At the MACE-MPA-0 (machine-learned potential) level, Al3In3P2Sb4 (P3m1) shows an elastic stiffness c44 of 21.21 GPa, a νH of 0.309, a Vickers hardness HV from an empirical formula of 3.526 GPa, a longitudinal sound velocity vl (polycrystalline) of 4.311 km/s, a speed of sound (shear waves, polycrystal) of 2.267 km/s and a θD from the mean sound velocity of 243.8 K. According to r2SCAN, PbZrCaO5 (P-1) has a lowest Γ-point phonon frequency excluding acoustic modes (imaginary reported as negative) of 61.62 cm-1, a mean high-frequency relative permittivity of 4.758 and an isotropically averaged refractive index n(λ → ∞) of 2.181. According to PBEsol, chalcopyrite ZnSiAs2 (I-42d) (at 6 GPa) has a lowest Γ-point phonon frequency excluding acoustic modes (imaginary reported as negative) of 60.52 cm-1, an average lattice thermal conductivity at 300 K of 19.90 W/(m K), a κL perpendicular to c at 300 K of 20.21 W/(m K), a lattice thermal conductivity parallel to c (300 K) of 19.28 W/(m K) and a mean phonon thermal conductivity κph at 300 K, excluding phonon-isotope scattering of 20.43 W/(m K). Experiment gives ZnSiAs2 (I-42d) at ambient pressure a thermal conductivity of 14 W/(m K) (300 K) and a thermal conductivity of 0.14 W/(cm K) (300 K). According to HSE06+D3, Ba2Al2Se5 (P-3m1) has a computed energy gap of 2.62 eV. At the BEEF-vdW level, Mg2GeZn2O5 (R3m) shows a mh* (harmonic average over directions) of 3.639 m₀. According to MACE-MPA-0 (machine-learned potential), LaAu2Zn2 (I4/mmm) (+1.5% uniaxial strain along [001], other dimensions held) (remark: without LO-TO splitting) has an ω_max(Γ) of 135 cm-1. At the PBEsol level, MgHfF6 (Fm-3m) shows a computed minimum direct energy gap of 7.562 eV. At the r2SCAN level, CsIn5Bi2 (P3m1) (remark: doubtful) shows an electronic DOS in a window of about ±0.2 eV centered on the Fermi energy of 0.501 states/eV per atom. At the PBEsol level, 2H beta-CuCNS (-1% biaxial strain in the (10-10) plane) shows an average volume per atom of 16.5 Å3/atom. Measurements on unstrained CuCNS (Pbca) find a volume of 16.53 Å³/atom (diffraction). According to GFN1-xTB (tight binding), GeSi6C (P3m1) (+1.5% biaxial strain in the (0001) plane) has a computed minimum direct energy gap of 0.344 eV. According to MACE-MPA-0 (machine-learned potential), SnNiBaGe2 (I4mm) has a Voigt–Reuss–Hill shear modulus of 32.86 GPa, an aggregate Young's modulus Y (VRH) of 84.27 GPa, an elastic stiffness c11 of 106.8 GPa, an elastic stiffness c12 of 44.47 GPa, an elastic stiffness c13 of 43.75 GPa and an elastic stiffness c33 of 103.1 GPa. According to HSEsol, Cu2Mo (I4/mmm) has an average volume per atom of 12.6 Å3/atom. At the HSE06 level, ZnCdMg2Te4 (P-4m2) shows a CBM effective mass of 0.15 m₀. According to WC, MnAl (P4/mmm) (at 5 GPa) has an electronic DOS in a window of about ±0.2 eV centered on the Fermi energy of 0.979 states/eV per atom, an average electron speed at the Fermi level of 2.826 10⁵ m/s, a spin polarization around the Fermi energy of -82.49 % and a max. atomic spin moment ms of 1.768 μ_B. Measurements on MnAl (τ, P4/mmm) at ambient pressure find an ordered moment of 1.94 μB (for Mn). According to HSE06, ZnHfCd (I4mm) has a bulk modulus of 87 GPa. At the PBEsol level, RhInO4 (P21/c) shows a lowest Γ-point phonon frequency excluding acoustic modes (imaginary reported as negative) of 96.40 cm-1. According to HSE06, TiRuPtCu (Pmmm) has a computed energy gap of 0.00 eV. At the rMS-RPBEl level, YCsS2 (P63/mmc) (remark: doubtful: it includes the strain energy of another functional's geometry) shows a formation energy of -1.82 eV per atom. At the r2SCAN level, TiMoSi4 (F222) shows an intrinsic resistivity at 300 K of 25.3 uOhm cm. At the MACE-MPA-0+D3(BJ) (machine-learned potential) level, AuK5O2Se (P4/mmm) (on the lattice of K5AuO2Te) (remark: without LO-TO splitting) shows an ω_max(Γ) of 558 cm-1. According to N12, V4As2CN (P-3m1) has an electronic DOS in a window of about ±0.2 eV centered on the Fermi energy of 0.694 states/eV per atom. According to LDA, Nb2S (P4/nmm) (+2% uniaxial strain along [110]) has an electronic DOS in a window of about ±0.2 eV centered on the Fermi energy of 0.656 states/eV per atom, a ΔE vs. the undeformed cell of 5.176 meV/atom and a tension-positive uniaxial stress of 5.078 GPa. At the GFN1-xTB (tight binding) level, GeSi7 (P-4m2) (-4.5% uniaxial strain along [001], other dimensions held) shows a ΔE vs. the undeformed cell of 18.64 meV/atom and a tension-positive uniaxial stress of -6.109 GPa. At the PET-OMAD-S (machine-learned potential) level, In2Pd (Fm-3m) shows a formation energy of -0.40 eV per atom.